DFT results

Q: What does r2SCAN give for PbBiFeTiO6 (Imm2)?
A: The V/N is 13.3 A^3/atom.

Q: What does SevenNet-l3i5 (machine-learned potential) give for LiAuTa2O6 (R3)?
A: The V/N is 12.0 A^3/atom.

Q: What does PBE give for the Nb-Ag compound NbAg (Pmma, orthorhombic)?
A: The V/N is 17.6 A^3/atom.

Q: What does PBE+D3(BJ) give for CrO₃ (chromium oxide) (Ama2, orthorhombic)?
A: The V/N is 14.6 A^3/atom.
As measured, it has a volume of 14.71 Å³/atom (diffraction).

Q: What does PBEsol give for Na3CaLuSe4 (P-43m)?
A: The V/N is 29.5 A^3/atom.

Task: estimate the PBEsol result for GeSi₅ (I-4m2, tetragonal).
Answer: V/N 20.4 A^3/atom

Q: What does PET-OMAD-S (machine-learned potential) give for MoGeO₄ (I-4m2, tetragonal)?
A: The V/N is 11.8 A^3/atom.

Task: estimate the PBEsol result for Mg₃PCl₃ (Pm-3m, cubic).
Answer: V/N 19.9 A^3/atom

Task: estimate the PET-MAD-S 1.6 (machine-learned potential) result for PbGeSi14 (P-42m) (+0.8% uniaxial strain along [001]).
Answer: V/N 21.4 A^3/atom

Q: What does CHGNet 0.3.0 (machine-learned potential) give for wüstite (FeO) (started as R-3m)?
A: The V/N is 10.6 A^3/atom.
Experimentally, it has a volume of 10.12 Å³/atom (298 K, diffraction).

Task: estimate the PBEsol result for the Ru-Au-Ag compound RuAuAg₂ (Pmm2, orthorhombic).
Answer: V/N 16.0 A^3/atom

Q: What does PET-OMat-S (machine-learned potential) give for the Au-Mn-Sn compound AuMnSn (F-43m, cubic)?
A: The V/N is 21.5 A^3/atom.

Task: estimate the MACE-MPA-0 (machine-learned potential) result for TaNbC (tantalum niobium carbide) (P3m1, trigonal).
Answer: V/N 13.9 A^3/atom

Task: estimate the PBE+U result for Gd2Au3In5 (P-4m2).
Answer: V/N 24.9 A^3/atom

Task: estimate the SevenNet-0 (machine-learned potential) result for the Fe-Co-Pt compound Fe₂Co₅Pt₃ (P3m1, trigonal).
Answer: V/N 12.9 A^3/atom

Task: estimate the PET-OMat-S (machine-learned potential) result for Cd2AsI (R-3m).
Answer: V/N 28.0 A^3/atom

Q: What does vdW-DF-cx give for Ru (at 2 GPa)?
A: The V/N is 13.3 A^3/atom.
Experimentally, Ru (P63/mmc) at ambient pressure has a volume of 13.55 Å³/atom (diffraction).

Q: What does r2SCAN give for AgHgBiS₃ (silver mercury bismuth sulfide) (Cc, monoclinic)?
A: The V/N is 23.9 A^3/atom.

Q: What does PET-OMat-S (machine-learned potential) give for SrCo₂As₂ (strontium cobalt arsenide) (I4/mmm, tetragonal)?
A: The V/N is 18.3 A^3/atom.

Q: What does PBEsol give for Mg₂ZnO₃ (magnesium zinc oxide) (P-3m1, trigonal)?
A: The V/N is 9.5 A^3/atom.

Task: estimate the PET-OMat-S (machine-learned potential) result for GaB₅N₅P (P3m1, trigonal) (-1.2% biaxial strain in the (0001) plane).
Answer: V/N 7.6 A^3/atom

Q: What does PBEsol give for ZrTa₈AlC₆ (zirconium tantalum aluminum carbide) (P-6m2, hexagonal) (+1.6% biaxial strain in the (0001) plane)?
A: The V/N is 13.3 A^3/atom.

Q: What does PBE give for MoSb (molybdenum antimonide) (P-6m2, hexagonal)?
A: The V/N is 20.0 A^3/atom.

Q: What does PET-OMAD-S+D3(BJ) (machine-learned potential) give for AsScSeTe₂ (R3m, rhombohedral)?
A: The V/N is 24.2 A^3/atom.